Crystal & expt. & Method & Heat of formation [eV atom⁻¹] \\
\hline
Cr3Si-type Mo$_{3}$Si & formation enthalpy -125.2 kJ/mol, or -0.3244 eV/atom (298 K, combustion calorimetry) & mBEEF & -0.28 \\